Computed values

GaGeBi (R-3m); r²SCAN+SOC; V/N 29.1 A^3/atom
2H-CuAlO2 (P63/mmc), +1% biaxial strain in the (11-20) plane; GGA-PBEsol; V/N 10.2 A^3/atom [measured: unstrained CuAlO2 (P63/mmc): volume = 9.99 Å³/atom (diffraction)]
La2Ag2O5 (C2/m), biaxially strained by -3% in the (100) plane; SevenNet-l3i5 (machine-learned potential); V/N 15.2 A^3/atom
La4N2S3 (C2/c), ε_[010] = -3%, uniaxial; GGA-PBEsol; V/N 22.8 A^3/atom
TiRhCu2Al8 (P422); GGA-PBEsol; V/N 15.5 A^3/atom
BaEu3Zn2 (P4mm); r²SCAN; V/N 33.8 A^3/atom
BaZn2MgSi2O8 (P-3); r²SCAN; V/N 11.6 A^3/atom
rhombohedral Bi, biaxially strained by -1.6% in the (11-20) plane; HSE; V/N 35.2 A^3/atom [measured: unstrained Bi (R-3m): volume = 35.38 Å³/atom (diffraction)]
InGaS2Te (Cc); r²SCAN+D3(BJ); V/N 27.9 A^3/atom
RaPdI6 (R-3m); r²SCAN; V/N 40.1 A^3/atom
Mo4InGeC2 (P-6m2); r²SCAN+SOC; V/N 14.0 A^3/atom
Mg3ZnO4 (Pmmm); GGA-PBEsol; V/N 9.4 A^3/atom